barium titanium oxide BaTiO (space group P4/nmm, no. 129)
functional: r2SCAN
formation energy from the elements: -1.70 eV per atom

HfGe4Bi5 (space group Pma2), no spin
functional: r2SCAN+rVV10
formation energy from the elements: -0.07 eV per atom

La-V-Cu compound LaV₂Cu₂ (space group P-3m1, no. 164)
functional: r2SCAN
formation energy from the elements: -0.10 eV per atom

MgScSbO5 (space group P-1)
functional: r2SCAN+rVV10
formation energy from the elements: -2.70 eV per atom

zirconium nitride Zr₂N (space group I4₁/amd, no. 141), ISPIN = 1
functional: r2SCAN
formation energy from the elements: -1.38 eV per atom

IrSbTe₄ (space group Pc, no. 7)
functional: r2SCAN+rVV10
formation energy from the elements: -0.19 eV per atom

sodium bismuth technetium oxide NaBiTc₂O₆ (space group Pmn2₁, no. 31)
functional: r2SCAN+rVV10
formation energy from the elements: -1.67 eV per atom

K2VO(SeO4)2 (space group Cc)
functional: r2SCAN+U+rVV10
formation energy from the elements: -1.54 eV per atom

RhVOF₄ (space group P2₁/c, no. 14)
functional: r2SCAN+U
formation energy from the elements: -2.36 eV per atom

ruthenium oxide Ru₂O₃ (space group Pbcn, no. 60)
functional: r2SCAN
formation energy from the elements: -0.94 eV per atom

LiAgFeNbO₅ (space group Cmc2₁, no. 36)
functional: r2SCAN
formation energy from the elements: -1.99 eV per atom

ScHf3N5 (space group Cmcm), no spin
functional: r2SCAN
formation energy from the elements: -1.92 eV per atom

Rh2O3 (space group R-3c)
functional: r2SCAN+U+rVV10
formation energy from the elements: -0.96 eV per atom
experiment: Rh2O3 (phase not stated): formation enthalpy -383 kJ/mol (298 K)

aluminum nitride Al₂N (space group I4₁/amd, no. 141)
functional: r2SCAN
formation energy from the elements: -0.74 eV per atom

reidite (ZrSiO4) (space group I41/a)
functional: r2SCAN
formation energy from the elements: -3.35 eV per atom
experiment: ZrSiO4 (phase not stated): formation enthalpy -2033.4 kJ/mol (298 K)

Nb-Fe-Zn compound Nb₃Fe₈Zn (space group P3m1, no. 156)
functional: PBEsol
formation energy from the elements: -0.15 eV per atom

copper zinc gallium sulfide CuZnGaS₃ (space group C222₁, no. 20)
functional: r2SCAN
formation energy from the elements: -0.80 eV per atom

magnesium iron selenide Mg₂Fe₂Se₅ (space group P2/c, no. 13)
functional: r2SCAN+rVV10
formation energy from the elements: -0.81 eV per atom

copper zinc oxide Cu₃Zn₂O₅ (space group P4₂/mmc, no. 131)
functional: r2SCAN
formation energy from the elements: -1.07 eV per atom

thorium carbide ThC (space group P6₃/mmc, no. 194)
functional: r2SCAN
formation energy from the elements: -0.38 eV per atom
experiment: ThC (Fm-3m): formation enthalpy -123.8 kJ/mol (298 K, standard enthalpy of formation)

Mo3N4 (space group Pbcn)
functional: r2SCAN+rVV10
formation energy from the elements: -0.62 eV per atom

magnesium aluminum oxide MgAl₂O₄ (space group Cmmm, no. 65)
functional: r2SCAN
formation energy from the elements: -3.13 eV per atom
experiment: MgAl2O4 (spinel, Fd-3m): formation enthalpy -2303.6 kJ/mol (298 K)

strontium copper iridium oxide Sr₂Cu₂IrO₅ (space group P-1, no. 2)
functional: r2SCAN
formation energy from the elements: -1.61 eV per atom

Au₅SbS₄ (space group P-1, no. 2)
functional: r2SCAN+rVV10
formation energy from the elements: -0.09 eV per atom